DFT results

Q: What does DFT (r2SCAN) give for La<sub>3</sub>PrSn<sub>4</sub>O<sub>14</sub> (R-3m, rhombohedral) (temperature: 300)?
A: The lattice thermal conductivity along c at 300 K by the Boltzmann equation in r2SCAN is 6.59 W/(m K).

Task: estimate the DFT (r2SCAN) result for Mg3N2 (P63/mmc) (temperature: 300).
Answer: lattice thermal conductivity along c at 300 K by the Boltzmann equation in r2SCAN 15.01 W/(m K)

Task: estimate the r2SCAN+rVV10 result for CdZnBr<sub>4</sub> (I4<sub>1</sub>cd, tetragonal) (temperature: 300).
Answer: lattice thermal conductivity along c at 300 K by the Boltzmann equation in r2SCAN 0.31 W/(m K)

Task: estimate the DFT (r2SCAN) result for hexagonal YGaO<sub>3</sub> (P6<sub>3</sub>cm, hexagonal) (temperature: 300).
Answer: lattice thermal conductivity along c at 300 K by the Boltzmann equation in r2SCAN 14.47 W/(m K)

Task: estimate the DFT (r2SCAN) result for Ge<sub>4</sub>WO<sub>11</sub> (P-1, triclinic) (temperature: 300).
Answer: lattice thermal conductivity along c at 300 K by the Boltzmann equation in r2SCAN 16.97 W/(m K)

Q: What does r2SCAN+rVV10 give for Te<sub>5</sub>S (C2, monoclinic) (temperature: 300)?
A: The lattice thermal conductivity along c at 300 K by the Boltzmann equation in r2SCAN is 0.95 W/(m K).

Task: estimate the DFT (r2SCAN) result for Dy<sub>3</sub>BiO<sub>3</sub> (P-1, triclinic) (temperature: 300).
Answer: lattice thermal conductivity along c at 300 K by the Boltzmann equation in r2SCAN 3.31 W/(m K)

Task: estimate the DFT (r2SCAN) result for BeGaNS (P3m1, trigonal) (temperature: 300, grain: 20).
Answer: lattice thermal conductivity along c at 300 K by the Boltzmann equation in r2SCAN 30.67 W/(m K)

Task: estimate the DFT (r2SCAN) result for MgZn<sub>3</sub>O<sub>4</sub> (P6<sub>3</sub>mc, hexagonal) (temperature: 300).
Answer: lattice thermal conductivity along c at 300 K by the Boltzmann equation in r2SCAN 32.41 W/(m K)

Q: What does DFT (r2SCAN) give for cristobalite-type boron arsenate (temperature: 300, grain: 20)?
A: The lattice thermal conductivity along c at 300 K by the Boltzmann equation in r2SCAN is 37.44 W/(m K).

Q: What does DFT (r2SCAN) give for MgNb<sub>2</sub>Co<sub>3</sub>Sb<sub>3</sub> (Imm2, orthorhombic) (temperature: 300)?
A: The lattice thermal conductivity along c at 300 K by the Boltzmann equation in r2SCAN is 14.78 W/(m K).

Task: estimate the r2SCAN+rVV10 result for InSe (indium(II) selenide) (Pnnm, orthorhombic) (temperature: 300).
Answer: lattice thermal conductivity along c at 300 K by the Boltzmann equation in r2SCAN 4.65 W/(m K)
As measured, InSe (R3m) has a thermal conductivity of 0.76 W/(m K) (along c, 295 K, time-domain thermoreflectance).

Task: estimate the DFT (r2SCAN) result for MgHf(BO<sub>3</sub>)<sub>2</sub> (R-3, rhombohedral) (temperature: 300).
Answer: lattice thermal conductivity along c at 300 K by the Boltzmann equation in r2SCAN 7.96 W/(m K)

Task: estimate the DFT (r2SCAN) result for cristobalite-like boron orthophosphate (temperature: 300).
Answer: lattice thermal conductivity along c at 300 K by the Boltzmann equation in r2SCAN 49.10 W/(m K)

Q: What does r2SCAN+rVV10 give for HfTiS6 (Pm) (temperature: 300)?
A: The lattice thermal conductivity along c at 300 K by the Boltzmann equation in r2SCAN is 1.59 W/(m K).

Q: What does r2SCAN+rVV10 give for CaPb<sub>4</sub>Te<sub>5</sub> (I4/m, tetragonal) (temperature: 300)?
A: The lattice thermal conductivity along c at 300 K by the Boltzmann equation in r2SCAN is 1.69 W/(m K).

Task: estimate the DFT (r2SCAN) result for MgZn2O3 (P3m1) (temperature: 300).
Answer: lattice thermal conductivity along c at 300 K by the Boltzmann equation in r2SCAN 17.65 W/(m K) and rise in the lattice thermal conductivity in r2SCAN at 300 K with one isotope of each element 8.0 %

Task: estimate the DFT (r2SCAN) result for Y2CF2 (P63mc) (temperature: 300).
Answer: lattice thermal conductivity along c at 300 K by the Boltzmann equation in r2SCAN 1.76 W/(m K)

Q: What does DFT (r2SCAN) give for Be<sub>4</sub>Ge<sub>3</sub>O<sub>10</sub> (Pmn2<sub>1</sub>, orthorhombic) (temperature: 300)?
A: The lattice thermal conductivity along c at 300 K by the Boltzmann equation in r2SCAN is 20.29 W/(m K).

Q: What does r2SCAN+rVV10 give for Si<sub>2</sub>TeS<sub>3</sub> (C2, monoclinic) (temperature: 300)?
A: The lattice thermal conductivity along c at 300 K by the Boltzmann equation in r2SCAN is 10.62 W/(m K).

Task: estimate the DFT (r2SCAN) result for RbNaMgCl<sub>4</sub> (Pnma, orthorhombic) (temperature: 300).
Answer: lattice thermal conductivity along c at 300 K by the Boltzmann equation in r2SCAN 0.70 W/(m K)

Task: estimate the DFT (r2SCAN) result for NaGa<sub>4</sub>N<sub>4</sub>H (P3m1, trigonal) (temperature: 300).
Answer: lattice thermal conductivity along c at 300 K by the Boltzmann equation in r2SCAN 4.20 W/(m K)

Q: What does DFT (r2SCAN) give for AlF<sub>3</sub> (aluminum trifluoride) (Im-3, cubic) (temperature: 300, grain: 1)?
A: The lattice thermal conductivity along c at 300 K by the Boltzmann equation in r2SCAN is 15.13 W/(m K).
When AlF3 (phase not stated) is measured, the thermal conductivity is 0.31 W/(m K) (cross-plane, 0.194-0.544 um film on sapphire).

Q: What does DFT (r2SCAN) give for MgSi9C9 (P3m1) (temperature: 300)?
A: The lattice thermal conductivity along c at 300 K by the Boltzmann equation in r2SCAN is 51.16 W/(m K).

Q: What does DFT (r2SCAN) give for CaDy2Ta2WN6 (Cmcm) (temperature: 300)?
A: The lattice thermal conductivity along c at 300 K by the Boltzmann equation in r2SCAN is 22.67 W/(m K).

Task: estimate the DFT (r2SCAN) result for Mg<sub>6</sub>Si<sub>4</sub>C<sub>4</sub>O<sub>7</sub> (P-3m1, trigonal) (temperature: 300, grain: 20).
Answer: lattice thermal conductivity along c at 300 K by the Boltzmann equation in r2SCAN 18.23 W/(m K)

Task: estimate the r2SCAN+rVV10 result for ZrI<sub>2</sub> (zirconium(II) iodide) (P6<sub>3</sub>/mmc, hexagonal) (temperature: 300).
Answer: lattice thermal conductivity along c at 300 K by the Boltzmann equation in r2SCAN 1.42 W/(m K)

Task: estimate the DFT (r2SCAN) result for Li<sub>2</sub>MgSi (F-43m, cubic) (temperature: 300).
Answer: lattice thermal conductivity along c at 300 K by the Boltzmann equation in r2SCAN 3.34 W/(m K)

Task: estimate the DFT (r2SCAN) result for Cs<sub>8</sub>TlPb<sub>6</sub>BiO<sub>12</sub> (R3, rhombohedral) (temperature: 300).
Answer: lattice thermal conductivity along c at 300 K by the Boltzmann equation in r2SCAN 0.65 W/(m K)

Q: What does DFT (r2SCAN) give for PaCoGe (F-43m, cubic) (temperature: 300)?
A: The lattice thermal conductivity along c at 300 K by the Boltzmann equation in r2SCAN is 2.07 W/(m K).

Task: estimate the r2SCAN+rVV10 result for HgCd<sub>2</sub>ZnSe<sub>4</sub> (I-42m, tetragonal) (temperature: 300).
Answer: lattice thermal conductivity along c at 300 K by the Boltzmann equation in r2SCAN 1.33 W/(m K)

Q: What does r2SCAN+rVV10 give for BeGaBSe<sub>4</sub> (I-4, tetragonal) (temperature: 300)?
A: The lattice thermal conductivity along c at 300 K by the Boltzmann equation in r2SCAN is 19.95 W/(m K).